Computed values

LaSc5SiSe3S2 in Cm
functional: PBEsol
volume: 20.2 Å³ per atom

MgTaIr2 in P4/mmm
functional: optPBE-vdW
volume: 16.1 Å³ per atom

LiH3N3C3Se3Cl in R3m, at 8 GPa
functional: PET-OMat-S+D3(BJ) (machine-learned potential)
volume: 14.0 Å³ per atom

Nb2Rh2AlSb in I-42d
functional: PBEsol
volume: 18.4 Å³ per atom

Ta4C5 in I4/m
functional: SevenNet-l3i5 (machine-learned potential)
volume: 12.2 Å³ per atom

BeO in P42/mnm, -2% uniaxial strain along [100]
functional: PBEsol
volume: 7.1 Å³ per atom
measured: unstrained BeO (P42/mnm): volume = 6.97 Å³/atom (diffraction)

Ca3FeRuO8 in R3m
functional: PBEsol
volume: 12.7 Å³ per atom

TlIn4I5 in R-3m
functional: PET-OMat-S (machine-learned potential)
volume: 44.0 Å³ per atom

ordered Al3Te3.5Se0.5 in Pm, at 1 GPa
functional: rev-vdW-DF2
volume: 25.7 Å³ per atom

CaIr2In2 in I4/mmm, started as Fmmm
functional: r2SCAN
volume: 21.7 Å³ per atom

VZrPt2S8 in P3m1
functional: optPBE-vdW
volume: 20.5 Å³ per atom

Sr2RuCuZn6 in C2/m, +2% biaxial strain in the (001) plane
functional: PET-OMat-S (machine-learned potential)
volume: 21.6 Å³ per atom

C5H5BrClN in Pca2_1, at 1 GPa
functional: r2SCAN+D3(BJ)
volume: 11.6 Å³ per atom
measured: C5H5BrClN (Pca21) at ambient pressure: volume = 12.89 Å³/atom (297 K, diffraction)

Cu2CdGeSe2Te2 in P1, P1 order with 50% unlike pairs
functional: PET-MAD-S 1.6 (machine-learned potential)
volume: 26.1 Å³ per atom

cobalt metastannate in R-3, -3% uniaxial strain along [0001]
functional: PBEsol
volume: 11.1 Å³ per atom

TiCo in Pm-3m, -3.6% uniaxial strain along [111]
functional: vdW-DF
volume: 13.5 Å³ per atom

WIrNi4 in F-43m
functional: r2SCAN
volume: 11.6 Å³ per atom

Cs2PdO2 in Immm
functional: r2SCAN
volume: 20.5 Å³ per atom

ScGe2BiTe5 in P3m1, -3% biaxial strain in the (0001) plane
functional: r2SCAN+rVV10
volume: 28.6 Å³ per atom

Ti3Fe3CN5 in P3m1
functional: PET-OMat-S (machine-learned potential)
volume: 9.0 Å³ per atom

Fr2NiF6 in Fm-3m, -0.75% biaxial strain in the (001) plane
functional: PBEsol
volume: 20.1 Å³ per atom

Ni2MnGa in I4/mmm
functional: TPSS
volume: 11.8 Å³ per atom

W2RuCu in P4/mmm
functional: r2SCAN
volume: 14.2 Å³ per atom

BaEuAg2Cu2Ge4 in C222, +2% uniaxial strain along [001]
functional: r2SCAN
volume: 20.6 Å³ per atom